First-principles data

MoSSe (Pm), sheet, 1 layer by PET-MAD-S 1.6+D3(BJ) (machine-learned potential) -> cleaving energy 0.5 J/m²
Mg$_4$S$_3$Te (Amm2) by DFT (PBE) -> compression modulus 48 GPa
GeSb$_2$Se$_2$Te$_2$ (R3m), 2D slab, layer count 1 by rVV10 (remark: doubtful) -> EA 4.6 eV
zircon-type yttrium arsenate by DFT (PBE) -> average high-frequency dielectric constant 3.595, polarization-averaged long-wavelength refractive index 1.896, birefringence (n$_e$ − n$_o$) 0.143
WNbS$_3$Te (P3m1), indium substituting for tungsten ($\mathrm{In_{W}}$), substituted fraction x = 1/4 by PBE+D3(BJ) -> density of electronic states g(E) within roughly 0.4 eV on either side of the Fermi level 0.614 states/eV per atom
GeSi$_3$C$_3$Sn (P3m1), neutral missing carbon atom ($\mathrm{V_{C}}$) (site 1 of 3), (0001) biaxial strain ε = -1.5% (indexed on the ordered crystal's axes), 32 atoms per cell, elemental reference states by PET-MAD-S 1.6 (machine-learned potential) -> energy of formation 0.0 eV
SnHfCd$_4$O$_8$ (P2/m) by DFT (PBE) -> ΔH$_f$ -1.7 eV/atom
Al$_2$PAs (P3m1), neutral missing arsenic atom ($\mathrm{V_{As}}$), 36-atom supercell by DFT-LDA (remark: doubtful) -> net magnetic moment of the simulation cell (spin only) 0.161 μ_B, highest spin moment of any atom 0.033 μ_B
Hf3Sb (P63/mmc), (0001) surface, 7.7 Å film by DFT-LDA -> calculated energy gap 0.0 eV
GaAlAs2 (P3m1), (11-20) surface, 4.0 Å film by WC -> ionisation energy 5.5 eV
HfZrN2 (P-6m2), (11-20) surface, 4.8 Å film by DFT (PBE) -> work function 3.7 eV
(10$\bar{1}$0)-oriented ZnMgO$_2$ surface (R$\bar{3}$m), 4.4 Å thick by HSE06@PBE -> calculated direct band gap 2.525 eV; vs experiment: ZnMgO2 (alloy, P63mc): band gap = 4.5 eV (film)